Simulation summary

BaLa2Se4 in I-42d by DFT-HSE06 => calculated direct band gap 2.62 eV
Zr2Cu in I4/mmm by DFT-r2SCAN => formation energy -0.13 eV per atom [expt.: formation enthalpy = -32.85 kJ/mol (high-temperature calorimetry)]
PaPO in P4/nmm by DFT-r2SCAN => K0 165 GPa
negatively charged NV center in cubic SiC with Ge at the cap site and ¹³C and ²⁹Si abundances of 1.3% and 3.3% respectively by r2SCAN hyperfine tensors in a cluster-correlation expansion => effective transverse relaxation time T2* 0.568 µs, Hahn-echo decay time 1.64 ms
MoSi2-type Hf2Cu(001) surface in I4/mmm by r2SCAN+rVV10 => surface energy 2.14 J/m2
HO–Si(O)–O–Si–Br dimers at +0.5% strain by VASP (PBE, half hole) => oxygen 1s binding-energy shift ΔEB -0.14 eV, Si 2p CLS (right atom) 1.60 eV
InP:Mg (N_Mg = 10^18.4 cm⁻³, T_growth = 735 °C, anion share = 1) by our DFT code (r2SCAN) (remark: in holes, at the solubility limit) => doping limit in cm⁻³ (log10) 17.20
BaCe2Rh6 in P-3m1, (0001) surface, another cut by DFT-PBE => surface energy 0.70 J/m2